DFT results

Task: estimate the DFT (r2SCAN) result for rhombohedral VCrH2 [R-3m, No. 166] (spin-restricted).
Answer: volume per atom 7.1 Å³/atom

Task: estimate the DFT (r2SCAN) result for CsLiZrF6 [P6322].
Answer: volume per atom 18.6 Å³/atom

Q: What does DFT (r2SCAN) give for Ca2VO4 [I4/mmm]?
A: The volume per atom is 11.8 Å³/atom.

Q: What does r2SCAN+U+rVV10 give for tetragonal Sr2CrMoO6 [I4/m, No. 87]?
A: The volume per atom is 12.0 Å³/atom.

Task: estimate the r2SCAN+U result for rhombohedral NaBiMn2O6 [R3, No. 146].
Answer: volume per atom 10.7 Å³/atom

Task: estimate the DFT (r2SCAN) result for hexagonal Ti2NbB6 [P6/mmm, No. 191].
Answer: volume per atom 8.8 Å³/atom

In experiments on AgZnF3 (Pm-3m), the volume is 11.77 Å³/atom (diffraction).
Q: What does r2SCAN+U give for tetragonal AgZnF3 [P4/mmm, No. 123] (spin-restricted)?
A: The volume per atom is 12.3 Å³/atom.

Q: What does DFT-PBE give for Pu2Pt3Ga [R-3m]?
A: The volume per atom is 19.1 Å³/atom.